Simulation summary

When alpha-gallium phosphate [#152] is calculated with HSE06@PBE, the calculated E_gap is 6.28 eV. In experiments on it, the band gap is 7.1 eV.

When rhombohedral germanium selenide [#160] is calculated with HSE06@PBE, the calculated E_gap is 0.43 eV. As measured, GeSe (orthorhombic, Pnma) has a band gap of 1.16 eV.